Computed values

| compound | symmetry | system | experiment | theory | remark | result |
|---|---|---|---|---|---|---|
| WSSe | - | atomically thin sheet | - | HSE06 | - | computed energy band gap 2.35 eV |
| TaNbN2 | Pmm2 | - | - | PBEsol | - | average volume per atom 10.6 Å3/atom |
| GaAlNSb | R3m | at 4 GPa | - | PBEsol | - | average volume per atom 16.9 Å3/atom |
| Hf2ZrSSe5 | P3m1 | - | - | vdW-DF-C09 | - | computed lowest direct band-gap energy E_dir 0.951 eV |
| intermetallic TlAlBi2 | P4/mmm | - | - | PBEsol | doubtful | avg. Fermi velocity vF 6.115 10⁵ m/s |
| hafnium zirconium selenide (HfZrSe4) | Pc | - | - | PBE | - | computed energy band gap 0.32 eV |
| dhcp Ag | - | +1.5% uniaxial strain along [1-100] | - | PBEsol | - | ⟨ε⊥⟩ -0.504 % |
| tantalum niobium oxide (TaNbO5) | Pm | -1.5% biaxial strain in the (001) plane | - | PBEsol | - | longest Nb bond length in the first coordination shell 2.255 angstrom; out-of-plane strain ε⊥ for the (001) orientation 0.998 % |
| Na6PBi | P-6m2 | - | - | revPBE | doubtful: it includes the strain energy of another functional's geometry | heat of formation -0.33 eV/atom |
| cobalt aluminum oxide (CoAl2O4) | Fd-3m | +3.6% biaxial strain in the (001) plane | unstrained CoAl2O4 (spinel, Fd-3m): ordered moment = 2.4 μB (powder, for Co, 1.6 K, zero-field 59Co NMR with measured hyperfine coupling) | PBE | - | highest spin magnetic moment among all atomic sites 2.686 μB |
| intermetallic Co2NiCu2 | P3m1 | - | - | PET-OMat-S (machine-learned potential) | - | average volume per atom 11.2 Å3/atom |
| potassium copper oxide (KCuO) | I4/mmm | - | volume = 19.82 Å³/atom (diffraction) | PW91 | - | average volume per atom 20.5 Å3/atom |
| W2Mo2STe7 | Pm | -2% uniaxial strain along [100] | - | rev-vdW-DF2 | - | lattice constant a 5.915 angstrom; lattice parameter b 3.504 angstrom; lattice parameter c 14.06 angstrom; density 8.459 g/cm3; mean nearest-neighbour distance 2.642 angstrom; minimum first-shell distance around S 2.398 angstrom |
| molybdenum sulfide (MoS2) | - | atomically thin sheet, +2% uniaxial strain along a shortest lattice vector, other dimensions held | - | GFN1-xTB (tight binding) | - | lowest zone-center optical phonon frequency (negative if imaginary) 234.9 cm⁻¹ |
| TaNb5As2P4 | Imm2 | -0.5% uniaxial strain along [001] | - | SCAN | - | electronic density of states near the Fermi level (within about 0.4 eV) 0.227 states/eV per atom |
| barium silver titanium selenide (BaAg2TiSe4) | I222 | +2% biaxial strain in the (001) plane, other dimensions held | - | PET-MAD-S 1.6 (machine-learned potential) | - | total energy per atom referenced to zero strain 5.712 meV atom⁻¹; average of the two in-plane principal stresses (tension taken as positive) 1.603 GPa |